monoclinic AlNbO₄, +0.8% [010] uniaxial strain
functional: r²SCAN
length of lattice vector a: 12.10 Å
lattice parameter b: 3.794 Å
unit cell dimension c: 6.471 Å
crystallographic density Dx: 4.317 g/cm³
mean nearest-neighbour (NN) spacing: 1.859 Å
min. Al–1NN distance: 1.837 Å
experimental value: AlNbO4 (C2/m): a = 12.156, b = 3.735, c = 6.489 Å (X-ray powder diffraction, on the paper's own axes)